Simulation summary

## Cs2MnFeC6N6 (Fm-3m)
hybrid DFT (HSE06) results
magnetic moment: 0.3 μB/atom

## Co2FeSi (Pm-3m)
DFT (r2SCAN) results
magnetic moment: 1.4 μB/atom
experiment: Co2FeSi (Heusler L2_1, Fm-3m): saturation moment per atom 1.5 μB (low temperature magnetometry)

## lithium chromium telluride (LiCrTe₂) (P3̄m1, no. 164), spins 120° spiral
hybrid DFT (HSE06) results
magnetic moment: 0.0 μB/atom

## dhcp Co (P63/mmc), spins ferromagnetic
DFT (PBEsol) results
magnetic moment: 1.6 μB/atom
experiment: Co (close-packed): saturation moment per atom 1.7 μB

## titanium iron oxide (Ti₃FeO₆) (Cmc2₁, no. 36)
PBEsol+SOC results
magnetic moment: 0.2 μB/atom

## NiAg intermetallic (Pmma, no. 51), spins alternating (100) planes
TM results
magnetic moment: 0.0 μB/atom

## PdNi2In (P4/mmm)
DFT (r2SCAN) results
magnetic moment: 0.2 μB/atom

## CuTa2O6 (P42/mnm)
TPSSh results
magnetic moment: 0.1 μB/atom